formula & symmetry & method & result & experiment \\
\hline
tetragonal Ca$_{2}$MgAl & P4/mmm & r²SCAN & worst-axis ρ$_{0λ}$ 23.9 ×10⁻¹⁶ Ω m² & - \\
cubic Rh$_{2}$ZrIn & Fm$\bar{3}$m & r²SCAN & CIELAB lightness 69; a* 4; CIE 1976 b* coordinate -8; colour coordinate C* (CIELAB) 9 & - \\
monoclinic V$_{3}$Mo$_{2}$Cr$_{2}$ & C2/m & r²SCAN & worst-axis ρ$_{0λ}$ 15.4 ×10⁻¹⁶ Ω m² & - \\
hexagonal LaNi$_{6}$Ga$_{4}$ & P$\bar{6}$m2 & r²SCAN & lanthanum electric field gradient (V$_{zz}$) -3.36 ×10²¹ V/m²; lanthanum electric field gradient (EFG) asymmetry parameter 0.00; La quadrupolar coupling constant C$_{Q}$ (absolute value) 16.7 MHz; highest zero-field quadrupole resonance frequency of the La nuclei 3.59 MHz & - \\
monoclinic NaInCl$_{2}$F$_{2}$ & P2/c & r²SCAN shifted to the HSE06 gap & absorption threshold for vertical transitions at α = 1 μm⁻¹ 5.10 eV; calculated energy difference ΔE (absorption onset minus band gap) 0.13 eV; absorption threshold for vertical transitions at α = 10 μm⁻¹ 6.08 eV; direct contribution to the absorption coefficient at 589 nm 0.00 per μm; ideal solar conversion efficiency of a 0.5 micron thick PV cell without phonon-assisted absorption 0.0 % & - \\
orthorhombic PuTaN$_{3}$ & Pnma & r²SCAN & net magnetic moment μ 0.0 μ_B/atom & - \\
orthorhombic NdPdGe$_{2}$ & Cmcm & r²SCAN & bulk modulus B$_{0}$ 101 GPa & - \\
Sc2MnNi9 & P4/mmm & r²SCAN & magnetization 0.54 T; degree of spin polarisation at the Fermi energy -54 % & - \\
NiAs-type PtBi & P63/mmc & r²SCAN & R at λ = 450 nm 59 %; R at λ = 550 nm 68 %; R at λ = 633 nm 71 %; R at λ = 650 nm 71 % & - \\
orthorhombic RbPbMoF$_{6}$ & Imma & r²SCAN+U & magnetization 0.21 T & - \\
rhombohedral NiMn$_{3}$O$_{8}$ & R$\bar{3}$m & r²SCAN+U+rVV10 & calculated energy band gap 1.3 eV & - \\
monoclinic K$_{2}$LaAcO$_{4}$ & P2/m & r²SCAN & lanthanum electric field gradient (V$_{zz}$) 17.0 ×10²¹ V/m²; lanthanum electric field gradient (EFG) asymmetry parameter 0.13; La quadrupolar coupling constant C$_{Q}$ (absolute value) 84.6 MHz; highest zero-field quadrupole resonance frequency of the La nuclei 18.1 MHz; actinium electric field gradient (V$_{zz}$) 45.7 ×10²¹ V/m²; actinium electric field gradient (EFG) asymmetry parameter 0.23 & - \\
tetragonal Fr$_{2}$TlF$_{4}$ & I4/mmm & r²SCAN & volume 24 Å³/atom & - \\
orthorhombic SrLaAgTe$_{3}$ & Pnma & HSE06 & calculated energy band gap 1.6 eV & - \\
monazite LaPO$_{4}$ & - & r²SCAN & E$_{form}$ -3.3 eV per atom & formation enthalpy -1994 kJ/mol (powder, 298 K, oxide melt solution calorimetry) \\
rhombohedral UOSeI & R3m & r²SCAN+rVV10 shifted to the HSE06 gap & calculated energy difference ΔE (absorption onset minus band gap) 0.54 eV; absorption threshold for vertical transitions at α = 10 μm⁻¹ 1.56 eV; direct contribution to the absorption coefficient at 589 nm 30 per μm; ideal solar conversion efficiency of a 0.5 micron thick PV cell without phonon-assisted absorption 14.7 % & - \\